SevenNet-l3i5+D3(BJ) (machine-learned potential) run on orthorhombic CaPbSn2O6 (space group Amm2, #38), neutral O monovacancy (VO) (site 2 of 4), 30-atom supercell, elemental reference states finished: ΔEf = 3.35 eV
DFT-PBEsol run on rock-salt YBi (space group Fm-3m) finished: theoretical band gap Eg = 0.00 eV; vs lab value: band gap = 0 eV (metallic, no gap)
hybrid DFT (HSE06) run on tetragonal IrGaO4 (space group I4_1md, #109), C replacing O (CO) (next to 2 Ga and 1 Ir), x_C = 3.12% finished: mean density of states in a window of roughly ±0.4 eV centred on EF = 0.143 states/eV per atom
r²SCAN+D3(BJ)-ATM run on hexagonal Sc4ZnN3 (space group P6_3/mmc, #194), C replacing N (CN) (site 2 of 2), x_C = 16.7% finished: mean density of states in a window of roughly ±0.4 eV centred on EF = 0.369 states/eV per atom
HSE06+D3(BJ) run on trigonal In3GaSe2S2 (space group P3m1, #156), neutral In monovacancy (VIn) (site 2 of 6), 48-atom supercell, elemental reference states (remark: doubtful: it includes the strain energy of another functional's geometry) finished: ΔEf = 2.81 eV
r²SCAN+SOC run on hexagonal SrCuGe (space group P6_3/mmc, #194), (11-20) surface, film thickness 8.3 Å finished: electron work function = 3.50 eV
optB88-vdW run on trigonal RhCu3Al6 (space group P3m1, #156), Sn replacing Al (SnAl) (site 1 of 6), 1-in-18 replacement finished: mean density of states in a window of roughly ±0.4 eV centred on EF = 0.219 states/eV per atom
DFT (LDA) run on orthorhombic CoNi3Au2Cu2N2 (space group Fmmm, #69) finished: total magnetic moment per atom = 0.12 μ_B/atom
DFT (r2SCAN) run on tetragonal AgCu (space group P4/nmm, #129), (100) surface, film thickness 7.1 Å finished: mean density of states in a window of roughly ±0.2 eV centred on EF = 0.331 states/eV per atom
hybrid DFT (HSE06) run on Sr2MnO3Cl (space group P4/nmm), (100) surface, 7.7 Å film finished: maximum atom-resolved spin moment = 3.474 Bohr magnetons
hybrid DFT (HSE06) run on Fe3C-type Pt3Si, Ge replacing Si (GeSi), 1-in-8 replacement finished: mean density of states in a window of roughly ±0.4 eV centred on EF = 0.208 states/eV per atom
DFT-PBEsol run on Sc2Te, thin (100)-oriented layer, around 8 angstroms thick, outermost scandium swapped out for hafnium finished: mean density of states in a window of roughly ±0.2 eV centred on EF = 1.413 states/eV per atom
hybrid DFT (HSE06) run on monoclinic MgPb3S4 (space group C2/m, #12), P replacing S (PS) (site 4 of 5), 1-in-24 replacement finished: theoretical width of the largest electronic gap close to EF = 0.375 eV, theoretical electronic gap between occupied and empty levels = 0.000 eV
hybrid DFT (HSE06) run on AlNbCN (space group P3m1), neutral Al vacancy, 36-atom cell, from the pure elements (remark: doubtful: it includes the strain energy of another functional's geometry) finished: ΔEf = 2.04 eV
DFT (r2SCAN) run on orthorhombic PuNiC2 (space group Amm2, #38), (010) surface, film thickness 6.8 Å (remark: doubtful: the cell isn't fully relaxed) finished: total magnetic moment per atom = 1.43 μ_B/atom
DFT-PBEsol run on IrRh2NiAl4 (space group R-3m), (10-10) surface, 4.8 Å film finished: mean density of states in a window of roughly ±0.2 eV centred on EF = 0.490 states/eV per atom
DFT (r2SCAN) run on rhombohedral Ca4Ga2Al (space group R-3m, #166), (10-11) surface, film thickness 8.7 Å finished: theoretical band gap Eg = 0.00 eV
DFT (r2SCAN) run on orthorhombic pentatantalum trisilicide (space group Fmmm, #69), Pt replacing Ta (PtTa) (site 1 of 3), 1-in-20 replacement finished: unit-cell parameter a = 9.161 Å, b lattice parameter = 9.162 Å, c lattice constant = 11.97 Å, mean dopant-site bond length (CN = 4) = 2.483 Å, relative variation of the volume per atom = -0.570 %
DFT (r2SCAN) run on triclinic Ge7Si7C2 (space group P1, #1) finished: unit-cell parameter a = 3.753 Å, b lattice parameter = 6.452 Å, c lattice constant = 12.33 Å
hybrid DFT (HSE06) run on orthorhombic SrEuMg2Bi4 (space group Cmcm, #63) finished: maximum atom-resolved spin moment = 7.016 Bohr magnetons, formation energy referenced to the I4/mmm phases of EuMgBi2 and SrMgBi2 = 0.492 meV atom⁻¹
HISS+SOC run on cubic VMo (space group Pm-3m, #221) finished: theoretical band gap Eg = 0.00 eV
DFT-PBEsol run on monoclinic Ag3F8 (space group P2_1/c, #14), Hg replacing Ag (HgAg) (site 1 of 2), x_Hg = 16.7% (remark: doubtful) finished: unit-cell parameter a = 5.151 Å, c lattice constant = 7.789 Å, relative variation of the volume per atom = 1.402 %
HSE12s run on MgZrPtAg (space group F-43m) finished: theoretical band gap Eg = 0.00 eV
DFT (LDA) run on rhombohedral Te3As4 (space group R-3m, #166), P replacing As (PAs) (3-fold site), 1-in-16 replacement finished: substitution energy E_sub = 0.28 eV
PBEsol+SOC run on ZrTiSn, (001) film, about 8 Å thick (on the ordered crystal's own axes), with Ga for the outermost Sn finished: total magnetic moment per atom = 0.34 μ_B/atom
r²SCAN+D3(BJ) run on PdNb2Se6 (space group C2/m), neutral Se vacancy (site 1 of 3), 45-atom cell, from the pure elements finished: ΔEf = 2.67 eV
DFT-PBEsol run on Nb5SiAs2 (space group C2/c), neutral Si vacancy, 32-atom cell, from the pure elements (remark: doubtful: it relaxed to a cell whose proportions differ from the given one's by over 8%) finished: ΔEf = 3.14 eV
r²SCAN+rVV10 run on orthorhombic SnGe3Te4 (space group Amm2, #38) (remark: doubtful: the cell and its end members may not have kept one structure) finished: formation energy referenced to the I4/mmm phases of GeTe and SnTe = 10.22 meV atom⁻¹
DFT (r2SCAN) run on Mg8AuAl2 (space group Immm), (001) surface, 7.1 Å film finished: average distance from each atom to its closest neighbor = 2.854 Å, height difference between the highest and lowest nuclei in the film = 5.380 Å, closest atom–atom distance = 2.742 Å
hybrid DFT (HSE06) run on monoclinic LaRh2CoB (space group P2/m, #10), Fe replacing Co (FeCo), 1-in-6 replacement (remark: doubtful: the cells may differ in a second way, such as a distortion that only some of them made, so their differences needn't come from the stated change) finished: substitution energy E_sub = 0.03 eV
HISS run on PtPd3Bi8 (space group R-3), (0001) surface, 7.8 Å film (remark: doubtful) finished: mean density of states in a window of roughly ±0.2 eV centred on EF = 0.361 states/eV per atom
DFT (r2SCAN) run on monoclinic SrIrCuO5 (space group C2/c, #15) finished: total magnetic moment per atom = 0.25 μ_B/atom